Simulation summary

tetragonal LaC2, at 6 GPa by SevenNet-0 (machine-learned potential) => atomic volume 16.1 Å^3/atom [experiment: LaC2 (I4/mmm) at ambient pressure: volume = 16.95 Å³/atom (diffraction)]
monoclinic NbTa2PO10 [Pm] by r²SCAN => atomic volume 13.0 Å^3/atom
orthorhombic NiMnFe [Fmm2], +2% axial strain in the [100] direction by PET-OMat-S (machine-learned potential) (remark: doubtful: it relaxed to a cell whose proportions differ from the given one's by over 8%) => atomic volume 11.4 Å^3/atom
monoclinic NbBi2Y4SbSe14 [C2/m] by PBE => atomic volume 28.6 Å^3/atom
VTiN2 [P-3m1] by PBEsol => atomic volume 9.1 Å^3/atom
Fe3Co2Ni [P4/mmm] by PBE => atomic volume 11.5 Å^3/atom
orthorhombic SnO [Pmn21] by LDA => atomic volume 17.7 Å^3/atom [experiment: SnO (P4/nmm): volume = 18.13 Å³/atom (296 K, diffraction)]
monoclinic InSe, ε_biax = +0.75% in the (010) plane by PBE+D3(BJ) => atomic volume 26.2 Å^3/atom